Simulation summary

With r2SCAN+D3(BJ), we obtain for C6H4Br2S (space group P21/c) (at 1.5 GPa) a mh* (harmonic average over directions) of 1.936 mₑ.
Calculations on HfTiIr4Zn2 (space group I-4m2, no. 119) with GAM yield an electronic density of states near the Fermi level (within about 0.4 eV) of 0.357 states/eV per atom.
With r²SCAN, we obtain for barium fluoride (space group P63/mmc, no. 194) (at p = 8 GPa) an onset of the high-absorption region (α ≥ 10/μm) of 7.955 eV, a spectral reflectance at 589 nm of 6.337 %, a refractive index at 589 nm of 1.673, an imaginary part of the refractive index at 589 nm of 0.000, a refractive index at 193 nm of 1.843 and an imaginary part of the refractive index at 193 nm of 0.000. Measurements on BaF2 (Fm-3m) at ambient pressure find a refractive index of 1.47 (nominal over transparency range).
With r²SCAN, we obtain for V3Nb3Ge2Si (space group P-62m, no. 189) (at p = 20 GPa) a magnetization M of 0.4 Bohr magnetons per atom.
With GFN1-xTB (tight binding), we obtain for Ga4NPAs2 (space group Pmm2, no. 25) a V/N of 20 Å3/atom.
With PET-MAD-S 1.6 (machine-learned potential), we obtain for SrMgPd2Cd (space group I-4m2, no. 119) a K0 of 65 GPa.
With HSE, we obtain for RbLaS2 (space group P63/mmc) a V/N of 31 Å3/atom. When RbLaS2 (R-3m) is measured, the volume is 30.54 Å³/atom (293 K, diffraction).
With DD-r2SCANH, we obtain for CBrN (space group Pmmn, no. 59) (at p = 1.5 GPa) a theoretical lowest direct bandgap of 8.202 eV.
Calculations on Fe8Au (space group Immm) (no spin) with r²SCAN (remark: doubtful: the cells may differ in a second way, such as a distortion that only some of them made, so their differences needn't come from the stated change) yield an electronic density of states near the Fermi level (within about 0.4 eV) of 1.469 states/eV per atom.
Calculations on Ni5Cu2Au2 (space group Immm) (+2% biaxial strain in the (001) plane, other dimensions held) with EAM (force field) yield a strain-induced change in total energy of 7.790 meV per atom and a half-trace of the in-plane stress tensor (compression negative) of 4.671 GPa.
Calculations on In6GaSb7 (space group R3, no. 146) with r²SCAN yield a single-crystal elastic constant C44 of 20.76 GPa, a VRH Poisson's ratio of 0.275, a Vickers hardness HV from an empirical formula of 3.541 GPa, a polycrystalline P-wave velocity of 3.678 km s⁻¹, a transverse sound velocity vt of the polycrystalline aggregate of 2.049 km s⁻¹ and a Debye temperature from elastic constants of 209.2 K.
Calculations on HfZrTaTe6 (space group P3m1) with rev-vdW-DF2 yield a V/N of 29 Å3/atom.
Calculations on Pb2HfNbO6 (space group P4/mmm, no. 123) (P4/mmm ordering, 67% unlike pairs) with GGA-PBEsol yield a V/N of 14 Å3/atom.
With rVV10, we obtain for C22H12S2 (space group P21) (at 2 GPa) a mh* (harmonic average over directions) of 1.907 mₑ.
Calculations on ScAgZrSe4 (space group Imma, no. 74) with vdW-DF-cx (remark: doubtful: the gap is so narrow that the bands may be inverted) yield a mh* (harmonic average over directions) of 0.266 mₑ.
Calculations on Pb4GeTe5 (space group I4, no. 79) with PET-MAD-S 1.6 (machine-learned potential) yield a V/N of 34 Å3/atom.
Calculations on SmCsSe2 (space group R-3m) with PET-OMat-S (machine-learned potential) yield a lowest ω_opt(Γ) (< 0 if imaginary) of 50.03 cm⁻¹.
With r2SCAN+D3(BJ), we obtain for Lu2Br5 (space group P21/m) (-1.5% uniaxial strain along [010]) (remark: doubtful: the average over energy may be far from the value at the Fermi level itself, and can even change the other way) an electronic density of states near the Fermi level (within about 0.4 eV) of 0.358 states/eV per atom.
Calculations on Si2SbTe2Se (space group Pm, no. 6) with rVV10 yield a V/N of 28 Å3/atom.
Calculations on LaY2RhPd2Al3 (space group Amm2, no. 38) (ε_[001] = +1.5%, uniaxial) with r²SCAN yield an electronic density of states near the Fermi level (within about 0.2 eV) of 0.650 states/eV per atom.
Calculations on C11H15AuCl2N2O2 (space group P1, no. 1) with HSE06+D3(BJ) (remark: doubtful: it includes the strain energy of another functional's geometry) yield a ΔEf of -0.2 eV/atom.
With MACE-MPA-0 (machine-learned potential), we obtain for PbMgSn2Se4 (space group Cmmm, no. 65) a ΔEf of -0.6 eV/atom.
With rev-vdW-DF2, we obtain for Ga5Al3Se7S (space group P3m1, no. 156) (at p = 1.5 GPa) (remark: doubtful) a me* of 0.19 mₑ.
With MS-B86bl, we obtain for niobium diphosphide (space group P6/mmm, no. 191) a theoretical band gap of 0.0 eV.
Calculations on WTiCo8Al2 (space group P3m1, no. 156) with r²SCAN (remark: doubtful) yield a ΔEf of -0.1 eV/atom.
With r2SCAN+rVV10, we obtain for MoRuCu (space group I4mm, no. 107) a V/N of 14 Å3/atom.
Calculations on ordered ReS1.5Se0.5 (space group R3m, no. 160) with LDA yield an electronic density of states near the Fermi level (within about 0.4 eV) of 0.843 states/eV per atom.
Calculations on Ge6SnSe8 (space group R-3, no. 148) with LAK (remark: doubtful: it includes the strain energy of another functional's geometry) yield a ΔEf of -0.1 eV/atom.
With r²SCAN, we obtain for BiGa3N4 (space group Pmm2, no. 25) a V/N of 13 Å3/atom.
Calculations on BaIrPtO6 (space group P312) (+0.5% biaxial strain in the (0001) plane) with M06-SX yield a magnetization M of 0.3 Bohr magnetons per atom.
With PET-MAD-S 1.6 (machine-learned potential), we obtain for Ba2HfZrF12 (space group C222, no. 21) a ΔEf of -4.2 eV/atom.
With r²SCAN, we obtain for LiTaTe2 (space group P63/mmc) a theoretical lowest direct bandgap of 0.967 eV.